ZrIrSb (F-43m): theory against experiment

### Band gap
| source | value | notes |
|---|---|---|
| an optimally tuned hybrid with spin-orbit coupling | 1.75 eV | calculated |
| mBJ | 1.48 eV | calculated |
| DFT-LDA | 1.41 eV | calculated |
| G0W0 with spin-orbit coupling | 1.75 eV | calculated |
| r2SCAN+D3 | 1.68 eV | calculated |
| TASK | 1.92 eV | calculated |
| DFT (PBEsol) | 1.41 eV | calculated |
| HSEsol | 2.10 eV | calculated |
| HSE06 hybrid DFT | 2.09 eV | calculated |
| r2SCAN+rVV10 | 1.69 eV | calculated |
| r2SCAN meta-GGA | 1.67 eV | calculated |
| evGW0 | 1.90 eV | calculated |
| r2SCAN+D3(BJ)+SOC | 1.51 eV | calculated |
| DFT (PBE) | 1.39 eV | calculated |
| lab | 1.9 eV | optical gap, diffuse reflectance |

### Direct gap
| source | value | notes |
|---|---|---|
| r2SCAN+rVV10 | 2.14 eV | calculated |
| HSE06 hybrid DFT | 2.45 eV | calculated |
| HSE12 | 2.70 eV | calculated |
| HSE03 | 2.25 eV | calculated |
| rSCAN | 2.09 eV | calculated |
| DFT (PBE) | 1.55 eV | calculated |
| mBJ | 1.97 eV | calculated |
| MN12-L | 2.07 eV | calculated |
| AK13 | 2.02 eV | calculated |
| r2SCAN meta-GGA | 2.05 eV | calculated |
| DFT-LDA | 1.94 eV | calculated |
| DFT (PBEsol) | 1.80 eV | calculated |
| r2SCAN+D3(BJ)+SOC | 2.01 eV | calculated |
| evGW0 from PBE | 2.07 eV | calculated |
| lab | 1.9 eV | smallest direct gap, powder, diffuse reflectance |

### Lattice constant a
| source | value | notes |
|---|---|---|
| r2SCAN meta-GGA | 6.331 Å | calculated |
| lab | 6.292 Å | polycrystal, 295 K, X-ray diffraction |

### Debye temperature
| source | value | notes |
|---|---|---|
| DFT-LDA | 322.4 K | calculated |
| r2SCAN meta-GGA | 323 K | calculated |
| DFT (PBEsol) | 317.8 K | calculated |
| PET-OMAD-S (machine-learned potential) | 285.3 K | calculated |
| HSE06 hybrid DFT | 335 K | calculated |
| PET-OMat-S+D3(BJ) (machine-learned potential) | 307.1 K | calculated |
| lab | 297 K | polycrystal, 97% dense, from elastic constants, from ultrasonic sound speeds |

### Longitudinal speed of sound
| source | value | notes |
|---|---|---|
| PET-OMat-S+D3(BJ) (machine-learned potential) | 4.817 km/s | calculated |
| PET-OMAD-S (machine-learned potential) | 4.827 km/s | calculated |
| DFT-LDA | 4.991 km/s | calculated |
| HSE06 hybrid DFT | 5.101 km/s | calculated |
| DFT (PBEsol) | 4.942 km/s | calculated |
| r2SCAN meta-GGA | 5 km/s | calculated |
| lab | 4.479 km/s | polycrystal, 97% dense, 295 K, ultrasonic measurement |

### Transverse speed of sound
| source | value | notes |
|---|---|---|
| DFT-LDA | 2.638 km/s | calculated |
| DFT (PBEsol) | 2.624 km/s | calculated |
| PET-OMat-S+D3(BJ) (machine-learned potential) | 2.535 km/s | calculated |
| r2SCAN meta-GGA | 2.69 km/s | calculated |
| PET-OMAD-S (machine-learned potential) | 2.345 km/s | calculated |
| HSE06 hybrid DFT | 2.776 km/s | calculated |
| lab | 2.486 km/s | polycrystal, 97% dense, 295 K, ultrasonic measurement |